formula	space group	system	expt.	method	remark	result
Cs2CoSeSF	Cm	+2% uniaxial strain along [11-20], other dimensions held	-	r²SCAN+rVV10	-	hole mass (harmonic mean over directions) 2.325 m_e; energy relative to the unstrained cell 2.715 meV/atom; uniaxial stress, positive in tension 1.864 GPa
copper gallium oxide (CuGaO<sub>2</sub>)	Pna2<sub>1</sub>	-2.4% uniaxial strain along [001], other dimensions held	-	PBEsol	-	onset of strong absorption (10 per μm) 1.850 eV; reflectance at 589 nm 19.63 %; refractive index at 589 nm 2.398; extinction coefficient at 589 nm 0.623; refractive index at 193 nm 1.883; extinction coefficient at 193 nm 0.834
ordered SnCd<sub>0.5</sub>Hg<sub>0.5</sub>Se<sub>2</sub>	P2/m	-	-	N12	doubtful: it includes the strain energy of another functional's geometry	energy of formation -0.27 eV per atom
lanthanum bismuthide (LaBi)	P4/mmm	on the lattice of LaSb	LaBi (rock salt (B1), Fm-3m): bulk modulus 52 GPa (powder, high-pressure synchrotron XRD)	PBEsol	-	bulk modulus 75 GPa
Ag<sub>2</sub>MnGaSe<sub>4</sub>	C2	-	-	TM	-	computed band gap 0.00 eV
dimanganese trioxide (Mn<sub>2</sub>O<sub>3</sub>)	R-3	-2% biaxial strain in the (0001) plane	-	SevenNet-l3i5 (machine-learned potential)	doubtful	lowest optical phonon at the zone centre (negative if imaginary) 48.37 cm⁻¹
HfTiNb2Si4	Pmmm	-	-	HSE06	-	energy of formation -0.46 eV per atom
YCo<sub>5</sub>	P6/mmm	-	saturation moment per atom 1.333 μB (4 K, saturation magnetisation)	PBEsol	-	net moment 1.18 μB per atom
PbGeTeO<sub>6</sub>	P-6c2	-	-	r2SCAN	-	volume 13.7 Å³ per atom
Hf2InTe4	P2/m	+2% uniaxial strain along [010]	-	SCAN+rVV10	-	density of states within about 0.2 eV of the Fermi level 0.408 states/eV per atom
Rh<sub>7</sub>In	Fm-3m	-	-	PBEsol	-	bulk modulus 260 GPa
orthorhombic Cu4CoCaO6	Pmm2	-	-	PET-OMat-S (machine-learned potential)	without LO-TO splitting	top optical phonon 573 cm⁻¹